[PET-MAD-S 1.6 (machine-learned potential)] O2 Sn1 [P6222, no. 180]: atomic volume = 23 Å^3/atom; vs experiment: O2 Sn1 (P42/mnm): volume 11.91 Å³/atom (diffraction)
[PBE] Fe1 Ti1 [Pm-3m, no. 221]: atomic volume = 13 Å^3/atom; vs experiment: volume 13.18 Å³/atom (diffraction)
[PET-MAD-S 1.6 (machine-learned potential)] MoAl2B2 [Imm2]: atomic volume = 12 Å^3/atom
[rVV10] ordered W0.25Mo0.75O3 [Pm, no. 6]: atomic volume = 13 Å^3/atom
[PET-MAD-S 1.6 (machine-learned potential)] zinc-blende InP [F-43m]: atomic volume = 26 Å^3/atom; vs experiment: volume 25.41 Å³/atom (diffraction)
[PBEsol] ordered InTe0.5S0.5 [Fmmm, no. 69], ε_[001] = +1.6%, uniaxial: atomic volume = 28 Å^3/atom
[PET-OMat-S+D3(BJ) (machine-learned potential)] Mg2 N4 Si1 Sn1 [I-4, no. 82], +4.5% (001) biaxial strain: atomic volume = 12 Å^3/atom
[r2SCAN] rock-salt PbSe [Fm-3m], -1% biaxial strain in the (001) plane: atomic volume = 29 Å^3/atom; vs experiment: unstrained PbSe (Fm-3m): volume 28.71 Å³/atom (diffraction)